DFT results

- ordered Ge$_{2.5}$Si$_{0.5}$N$_4$ (I$\bar{4}$), neutral germanium monovacancy (site 2 of 2), 28-atom supercell, referenced to the pure elements: PET-OMat-S (machine-learned potential) defect formation enthalpy ΔH$_f$ 7.65 eV
- Pt4Se3STe4, sheet: PBEsol (remark: doubtful) conduction band minimum below the vacuum level 4.77 eV
- ordered PdSi$_{0.75}$Ge$_{0.25}$ (Pm): PET-MAD-S 1.6 (machine-learned potential) V/N 15.1 Å^3/atom
- B$_3$As$_2$Sb (P3m1), neutral arsenic monovacancy (site 1 of 2), supercell of 24 atoms: PBE total magnetic moment per cell 1 μ_B, maximum local spin moment 0.289 μ_B
- K (Im-3m), (111) surface, 10.5 Å film: PBEsol surface energy γ 0.15 J m⁻²; vs lab value: K (Im-3m): mean surface energy = 0.12 J/m²
- Ga$_3$Sn (Cm): PET-OMat-S (machine-learned potential) polycrystalline shear modulus in the Voigt-Reuss-Hill approximation 18.39 GPa, aggregate Young's modulus Y (VRH) 48.20 GPa, ν$_{VRH}$ 0.311, longitudinal wave speed c$_L$ in a polycrystal 3.370 km/s, transverse sound velocity v$_t$ of the polycrystalline aggregate 1.766 km/s, Debye temperature from elastic wave velocities 206.6 K
- CuO (P4$_2$/mmc), (101) surface, t$_{film}$ = 10.1 Å: BLYP surface energy γ 0.64 J m⁻²
- ordered Ga$_{0.5}$Al$_{0.5}$P (Pmn2$_1$), (100) surface, t$_{film}$ = 3.8 Å: PBEsol ionization energy 5.91 eV
- BaAl$_5$O$_9$ (P6$_3$/mmc): PBE cell parameter a 5.702 Å, cell length c 13.51 Å
- NaAuF$_4$ (I4/mcm), neutral fluorine monovacancy, 24-atom supercell, referenced to the pure elements: SevenNet-0 (machine-learned potential) defect formation enthalpy ΔH$_f$ 2.29 eV
- CaI$_2$ (Pnnm), (001) surface, t$_{film}$ = 6.8 Å: PBEsol+D3(BJ) ionization energy 5.64 eV
- HfNbSe4 (P2/m), sheet, 1 layer: PBE+D3(BJ) average distance from each atom to its closest neighbor 2.623 Å, geometric thickness (center to center of the outermost atoms) 3.295 Å, cell parameter a 3.567 Å, b-axis lattice constant 6.209 Å
- CuBr$_2$ (C2/m), freestanding sheet, 2-layer: PBEsol+D3(BJ) vacuum work function 5.77 eV
- TaS2, neutral S vacancy in a sheet, 36-atom cell: PBEsol (remark: doubtful) N(E) within ~0.4 eV of E$_F$ 0.460 states/eV per atom
- MoSSe (Cm), freestanding sheet, 2-layer: r²SCAN+D3(BJ) (remark: doubtful) conduction band minimum below the vacuum level 4.23 eV
- NbIrSi (Pnma): PET-OMAD-S (machine-learned potential) formation energy per atom -0.90 eV atom⁻¹
- GeSi$_3$C$_3$Sn (P3m1), neutral silicon antisite on the carbon site (site 3 of 3), supercell of 32 atoms: PBEsol average outward displacement of the defect's nearest neighbors 0.236 Å, maximum change in position of a host atom 0.310 Å
- TiMoN$_2$ (P$\bar{3}$m1), (10$\bar{1}$0) surface, t$_{film}$ = 4.9 Å: LDA surface energy γ 2.35 J m⁻²
- ordered Sb$_2$S$_{1.5}$Se$_{1.5}$ (Pm), substitutional tellurium on the selenium site (site 5 of 6), sublattice concentration 1/12: PBE+D3(BJ) computed largest gap near E$_F$ 0.846 eV, computed ε(lowest unoccupied) − ε(highest occupied) 0.846 eV; vs lab value: Sb2S1.5Se1.5 (alloy, Pnma): band gap = 1.33 eV (nanostructure, optical absorption)
- TiSn$_3$S$_4$Se$_4$ (Cm), substitutional phosphorus on the sulfur site (site 2 of 3), x_P = 25%: r2SCAN computed ε(lowest unoccupied) − ε(highest occupied) 0.000 eV
- cooperite (PtS), (101) surface, t$_{film}$ = 9.0 Å: WC conduction band minimum below the vacuum level 5.16 eV
- PbSc$_2$SnO$_6$ (R3): SevenNet-0 (machine-learned potential) bulk modulus B 133 GPa
- ordered CdS$_{0.75}$Se$_{0.25}$ (Cm), (010) surface, t$_{film}$ = 4.2 Å: LDA ionization energy 6.32 eV
- Cd$_2$SnS$_3$ (P2$_1$/m): PET-MAD-S 1.6 (machine-learned potential) Debye temperature from elastic wave velocities 271.7 K